Calculated properties

rhombohedral lutetium(III) oxide (Lu2O3) (R-3c, no. 167), (0001) surface plane, film thickness 9.8 Å
functional: r2SCAN+SOC
ionisation energy: 3.16 eV

monoclinic SnSi2 (Pm, no. 6), neutral Sn monovacancy (V_Sn) (site 1 of 4), 24-site supercell, μ_Sn at the Sn-rich limit
functional: DFT (PBEsol)
defect formation enthalpy ΔH_f: 1.80 eV

trigonal Mg3Cd3S4Te2 (P3m1, no. 156), Se incorporated on the Te sublattice (Se_Te) (next to 1 Cd and 3 Mg), 1 out of 8
functional: r2SCAN meta-GGA
a-axis lattice constant: 4.235 Å
lattice parameter c: 20.84 Å
avg. dopant–NN distance (4 neighbors): 2.580 Å
relative change in volume per atom: -1.010 %

L12 MnPd3 (Pm-3m)
functional: DFT (PBEsol)
cell volume per atom: 14.3 Å³ per atom
experiment: MnPd3 (I4/mmm): volume = 14.83 Å³/atom (diffraction)

monoclinic RuCu5 (C2/m, no. 12), (100) surface plane, film thickness 15.4 Å
functional: HSE06 hybrid DFT
density of states N(E) averaged over approximately E_F ± 0.2 eV: 0.308 states/eV per atom

orthorhombic Sc2TiO5 (Cmcm, no. 63), (001) surface plane, film thickness 20.0 Å
functional: r2SCAN+D3(BJ)
ionisation energy: 7.63 eV

K2CuO2, (110) film, about 11 Å thick (on the ordered crystal's own axes), with Co for the outermost Cu
functional: r2SCAN meta-GGA
conduction band minimum below the vacuum level: 3.73 eV

tetragonal Mg2CdZnO4 (I-42m, no. 121), Ag incorporated on the Cd sublattice (Ag_Cd), 1 out of 8
functional: r2SCAN meta-GGA
a-axis lattice constant: 4.699 Å
lattice parameter c: 9.271 Å
avg. dopant–NN distance (4 neighbors): 2.229 Å
relative change in volume per atom: -0.049 %

cubic MgTaRuIr (F-43m, no. 216), Li incorporated on the Mg sublattice (Li_Mg), 1 out of 8
functional: MS-B86bl
remark: doubtful
substitution energy: 0.42 eV

WTi2C2Si (P63/mmc), Ga substituting for Si, 1 in 8
functional: r2SCAN meta-GGA
a-axis lattice constant: 3.078 Å
lattice parameter c: 17.59 Å
avg. dopant–NN distance (6 neighbors): 2.729 Å
relative change in volume per atom: 0.422 %

monoclinic Ni3In4 (C2/m, no. 12)
functional: BLYP
density of states N(E) averaged over approximately E_F ± 0.2 eV: 0.525 states/eV per atom

monoclinic ordered Cd0.8Zn0.2Te (Cm, no. 8)
functional: r2SCAN+SOC
hole effective mass (harmonic mean over directions): 0.190 m0

hexagonal Ti3Ir2Ge3 (P-62m, no. 189), (10-10) surface plane, film thickness 6.1 Å
functional: r2SCAN meta-GGA
surface energy per unit area: 2.10 J m-2

triclinic Ag6Cd2HgSn3S6Se6 (P1, no. 1)
functional: HSE06 hybrid DFT
calculated E_gap: 0.87 eV

trigonal Au5CuSn6 (P-31m, no. 162), (11-20) surface plane, film thickness 3.7 Å
functional: r2SCAN meta-GGA
electron work function: 4.45 eV

trigonal Mo3MnGa2C2 (P3m1, no. 156), (11-20) surface plane, film thickness 7.5 Å
functional: PET-OMat-S (machine-learned potential)
surface energy per unit area: 2.12 J m-2